Calculated properties

Crystal; Symmetry; Theory; Bulk modulus K [GPa]; expt.
anatase titania; I4_1/amd; r2SCAN; 199; bulk modulus = 183 GPa (anatase)
monoclinic Sc2GeO5; C2/c; r2SCAN+rVV10; 128; -
triclinic Mg4CoNi2C5; P-1; r2SCAN+rVV10; 101; -
ceria (CeO2); Fm-3m; r2SCAN; 192; bulk modulus = 202 GPa (cubic fluorite, high-pressure powder XRD)
monoclinic CuBeGaSe3; Cm; r2SCAN+rVV10; 75; -
Sc4Ag3Zn; P4/mmm; PBEsol; 90; -
monoclinic K2MnV4O12; P2_1/c; r2SCAN+U; 32; -
rhombohedral Ge3Te4; R-3m; r2SCAN+D4; 36; -